First-principles data

formula	symmetry	case	functional	remark	result	experimental value
Mg2Y(001) slab	I4_1/amd	13.8 Å film	DFT (r2SCAN)	-	electronic density of states near the Fermi level (within about 0.2 eV) 1.004 states/eV per atom	-
β-HgS	-	Co_Hg, 1 in 16	DFT (r2SCAN)	-	energy of substitution -0.46 eV	-
Au2Ca2Ga2Mg3Zn	C2	-	DFT (r2SCAN)	-	D_calc 5.995 g/cm^3; average distance from each atom to its closest neighbor 2.764 Å; lattice parameter a 5.817 Å; b lattice parameter 12.64 Å; length of lattice vector c 5.823 Å; β (conventional cell) 103.5 degrees	-
InSn(001) slab	Pmmn	13.4 Å film	hybrid DFT (HSE06)	doubtful: it includes the strain energy of another functional's geometry	E_surf 0.30 J/m2	-
Ge2Si	P1	C_Ge (site 2 of 8), 1 in 16	DFT (r2SCAN)	-	lattice parameter a 3.863 Å; b lattice parameter 6.380 Å; length of lattice vector c 10.24 Å; doped-site bond distance d_avg, averaged over the 4 nearest neighbours 2.057 Å; volume change per atom -5.183 %	-
AuPdRhZr	Pmmm	neutral V_Au, 32-atom cell, from the pure elements	DFT (r2SCAN)	-	ΔEf 1.75 eV	-
In3MgSn2(010) slab	Cmmm	21.4 Å film	r2SCAN+SOC	-	calculated band gap 0.00 eV	-
Nb2Sn3S6Se4	P1	-	r2SCAN-L	-	calculated energy separation between the highest filled and lowest empty states 0.134 eV	-
Pb3S4Sn	Pmn2_1	N_S (site 2 of 3), 1 in 16	DFT (PBEsol)	-	energy of substitution 2.85 eV	-
As4Ga3In	Pm	Al_Ga (site 1 of 3), 1 in 12	r2SCAN+D3(BJ)	-	calculated maximum gap around the Fermi energy 0.668 eV; calculated energy separation between the highest filled and lowest empty states 0.668 eV	In0.25Ga0.75As (alloy, F-43m): band gap = 1.18 eV (film, strained on GaAs, optical measurement)
In5NiPd4(110) slab	P4/mmm	6.8 Å film	DFT (PBEsol)	-	electronic density of states near the Fermi level (within about 0.2 eV) 0.538 states/eV per atom	-
Cd4PbTe5(100) slab	Imm2	9.2 Å film	vdW-DF3-opt2	-	ionization potential 5.17 eV	-
Ba2InSe5Y	P2_1	-	HISS	-	calculated maximum gap around the Fermi energy 2.446 eV; calculated energy separation between the highest filled and lowest empty states 2.446 eV	Ba2InSe5Y (Cmc21): band gap = 2.31 eV (powder, diffuse reflectance)
AlIn2GaTeSeS2	Pm	-	DFT (LDA)	-	mh* (harmonic average over directions) 0.458 m_0	-
AsCdPSn	I2_12_12_1	Ge_As, 1 in 10	OFR2	doubtful: it includes the strain energy of another functional's geometry	energy of substitution 1.12 eV	-
La2PdAs	Cmcm	(001) surface, 6.5 Å film	hybrid DFT (HSE06)	-	calculated band gap 0.00 eV	-
Au3Sn3Bi2Sb	P1	-	hybrid DFT (HSE06)	doubtful: it includes the strain energy of another functional's geometry	energy of mixing ΔE_mix (reference states: AuSnSb and AuSnBi, both in space group R3) -1.410 meV/atom	-
InSn2Se4	I-42d	(110) surface, 3.5 Å film	DFT (r2SCAN)	-	average distance from each atom to its closest neighbor 2.650 Å; z_max − z_min of the slab's atomic positions 1.226 Å; minimum distance between any two atoms 2.636 Å	-
Ga2In6Se7Te	-	Cd_In (site 3 of 6) in a sheet, 1 in 12	DFT (r2SCAN)	-	ionization potential 5.92 eV	-
Y2Te3	Fddd	-	DFT (PBEsol)	-	E_f -1.43 eV per atom	-
In2La4O	I4/mmm	neutral V_La (next to 2 O), 35-atom cell, from the pure elements	DFT (PBEsol)	-	ΔEf 1.75 eV	-
Cd6LaY	P4/mmm	-	vdW-DF2	-	incompressibility 45 GPa	-
chalcopyrite CuInTe2	-	Sb_Cu, 1 in 8	PBE0	-	calculated maximum gap around the Fermi energy 0.764 eV; maximum local spin moment 0.000 μ_B	undoped CuInTe2 (I-42d): band gap = 0.95 eV
AgIn3Ir2Y3	P31m	-	DFT (LDA)	-	electronic density of states near the Fermi level (within about 0.4 eV) 0.612 states/eV per atom	-